DFT results

Ge$_{3}$In$_{3}$Li$_{2}$ (I-4m2) by PBEsol → formation energy -0.14 eV per atom
C$_{9}$Si$_{10}$ (C222) by r2SCAN → volume 10.9 Å³ per atom
O$_{9}$Ta$_{2}$V$_{4}$ (P-3c1) by r2SCAN+U → calculated Kane energy of the transition across the least direct gap 0.00 eV, calculated height of the onset of absorption above the band gap 0.05 eV, birefringence at 589 nm 0.071, refractive index at 589 nm 3.07
GeHfNbO$_{16}$SmZr$_{4}$ (P1) by an optimally tuned hybrid (PBE-based) (remark: 4f levels left out) → calculated excess of the least direct gap over the band gap, by the optimally tuned hybrid 0.10 eV, tuned share of exact exchange at short range 24.6 %, spread of the Wannier function that it's tuned on 1.10 Å²
BaF$_{6}$Ni$_{2}$ (Pnma) by r2SCAN+U → formation energy -2.93 eV per atom
BPd$_{2}$ (P4$_{2}$/mnm) by r2SCAN → volume 13.0 Å³ per atom [measured: BPd2 (Pnnm): volume = 12.47 Å³/atom (diffraction)]
FeO$_{16}$Pd$_{15}$ (Fmmm) by r2SCAN+U → shear modulus 35 GPa, Young's modulus 99 GPa
Rb$_{24}$Se$_{37}$Th$_{12}$ (P1) by HSE06 → calculated band gap 2.99 eV
Rb2In6As4Se (Fmm2) by r2SCAN+rVV10 → formation energy -0.47 eV per atom
N$_{4}$TaTi$_{3}$ (Pm-3m) by PBEsol → density 8.21 g/cm³, energy above competing phases 44 meV/atom, states at Fermi level 0.42 per eV per atom
SrCeV2O8 (I-4), no spin by r2SCAN+U → shear modulus 47.7 GPa, Young's modulus 127 GPa
C$_{4}$GeSi$_{3}$ (Pmc2$_{1}$) by HSE06 → volume 10.7 Å³ per atom
O$_{9}$Se$_{2}$Ta$_{2}$ (C2/m) by r2SCAN+D4 → static dielectric constant 30.2
As$_{2}$Ba$_{2}$ILa (P-3m1), (01-11) face by r2SCAN → surface energy 0.49 J/m²
CsMo$_{3}$Te$_{3}$ (P6$_{3}$/m) by r2SCAN → volume 30.5 Å³ per atom
AlCuTe$_{4}$Zn$_{2}$ (I-4) by r2SCAN+rVV10 → calculated least direct gap 1.55 eV